First-principles data

Task: estimate the DFT-PBEsol result for alpha-ThSi2-type LaGe2 (uniaxially strained by +0.5% along [001]).
Answer: calculated band gap 0.0 eV
In the lab, unstrained LaGe2 (ThSi2 type (tI12), I41/amd) shows a band gap of 0 eV (a metal, no gap).

Q: What does HISS give for ordered Sn0.4Si0.2Ge0.4 [R3m, rhombohedral] (P = 4 GPa)?
A: The calculated band gap is 0.0 eV.

Task: estimate the DD-RSH-CAM result for Sb4O2S2TeSe [Cm, monoclinic] (uniaxially strained by +1% along [010]).
Answer: calculated band gap 1.4 eV

Q: What does DFT (r2SCAN) give for PbS2 [Pbcn, orthorhombic]?
A: The calculated band gap is 0.6 eV.

Q: What does mTASK give for tetragonal zircon BiVO4 [I41/amd] (-0.8% uniaxial strain along [100])?
A: The calculated band gap is 3.4 eV.

Q: What does r2SCAN+rVV10 give for Hf4O [Pm-3m, cubic]?
A: The calculated band gap is 0.0 eV.

Task: estimate the r2SCAN+SOC result for La2RuAlO6 [R-3, rhombohedral].
Answer: calculated band gap 0.0 eV

Q: What does BEEF-vdW give for Zn2Cd4SeTe5 [P3m1, trigonal] (biaxially strained by +3% in the (0001) plane)?
A: The calculated band gap is 0.4 eV.

Q: What does hybrid DFT (HSE06) give for BaSb2O6 [P4/mmm, tetragonal] (biaxially strained by +2% in the (001) plane) (remark: doubtful)?
A: The calculated band gap is 0.3 eV.

Task: estimate the DFT-PBEsol result for Ta3MoW4 [P4/mmm, tetragonal].
Answer: calculated band gap 0.0 eV

Q: What does PBEsol+D3 give for ε-InSe?
A: The calculated band gap is 0.3 eV.
Experiment gives it a band gap of 1.31 eV (4 K, near-band-edge photoluminescence peak).

Task: estimate the r2SCAN+D3(BJ) result for SnVS4 [P2/m, monoclinic].
Answer: calculated band gap 0.0 eV

Q: What does r2SCAN+rVV10 give for Sn5SiP6 [Cm, monoclinic]?
A: The calculated band gap is 0.0 eV.

Q: What does r2SCAN+SOC give for Ag2Pd3Zn [P4/mmm, tetragonal]?
A: The calculated band gap is 0.0 eV.

Task: estimate the hybrid DFT (HSE06) result for PdSe2 [P2_1/c, monoclinic] (P = 3 GPa).
Answer: calculated band gap 0.0 eV
Experimentally, PdSe2 (layered pentagonal, Pbca) at ambient pressure has a band gap of 0.49 eV (300 K, photoconductor spectral response).

Q: What does PBEsol0 give for PdSnS4 [C2/m]?
A: The calculated band gap is 1.7 eV.